mBEEF gives Al5N3PAs (R3m) (at 10 GPa) a density of states within about 0.2 eV of the Fermi level of 0.116 states/eV per atom.
rVV10 gives C13H17Br2N5O2Pt (P-1) a density of 2.374 g/cm³, a mean distance to the nearest neighbour of 1.210 Å, a lattice constant a of 6.870 Å, a lattice constant b of 11.69 Å, a lattice constant c of 12.15 Å and a mean distance from the Br site to its first shell of neighbours of 2.499 Å.
HSE06+D3(BJ) predicts that Nb2Ta2S7Te (Pm) (on the lattice of Nb2Re2S7Te) has a density of states within about 0.4 eV of the Fermi level of 0.427 states/eV per atom.
HSE06 hybrid DFT predicts that CoNi3GeSi3 (R3) has a density of states within about 0.2 eV of the Fermi level of 0.186 states/eV per atom.
TM gives Zn4MnSe4Te (I-4) a net magnetic moment of 0.5 μB per atom.
rev-vdW-DF2 predicts that Pt3SeS3Te2 (P3m1) (P3m1 order with 17% unlike pairs) has a formation energy of -0.4 eV per atom.
HSEsol gives IrPtAg3Al5 (P4mm) a calculated band gap of 0.0 eV.
DFT (PBEsol) predicts that Rh3Ag2In (P4/mmm) has a density of states within about 0.2 eV of the Fermi level of 1.184 states/eV per atom, a spin polarisation near the Fermi level of -22.97 % and a largest spin moment on one atom of 0.710 μB.
r2SCAN meta-GGA gives Pb2FeWO6 (Fm-3m) a density of states within about 0.2 eV of the Fermi level of 0.212 states/eV per atom, a spin polarisation near the Fermi level of -100 % and a largest spin moment on one atom of 3.857 μB.
vdW-DF predicts that Sc3IrCu2Al3 (P-62m) (remark: doubtful: it includes the strain energy of another functional's geometry) has a formation energy of -0.6 eV per atom.
rev-vdW-DF2 gives manganese disulphide (P63mc) an orbital moment of the most magnetic element of 0.000 μB and a Poisson's ratio (Hill average) of 0.271.
Experiment gives unstrained MgF2 (rutile, P42/mnm) a highest zone-centre phonon of 511.2 cm⁻¹ (single crystal, 300 K, Raman spectroscopy). DFT (PBEsol) predicts that rutile magnesium difluoride (P42/mnm) (+1% biaxial strain in the (110) plane) (remark: without LO-TO splitting) has a highest zone-center phonon frequency of 491 cm⁻¹.
MVS gives RuPt (Pmma) a density of states within about 0.4 eV of the Fermi level of 1.434 states/eV per atom.
DFT (PBEsol) predicts that Sn2SeS3 (Pmc21) has a formation energy of -0.2 eV per atom.
HSE06+BSE predicts that KLi2LaI6 (R3) (remark: doubtful) has a binding energy of the lowest direct exciton of 1.148 eV, an energy of the lowest bright exciton of 3.796 eV and a refractive index at 589 nm with excitons of 2.116.
HSE06 hybrid DFT predicts that Y8Pd (P-62m) has a density of states within about 0.2 eV of the Fermi level of 0.908 states/eV per atom.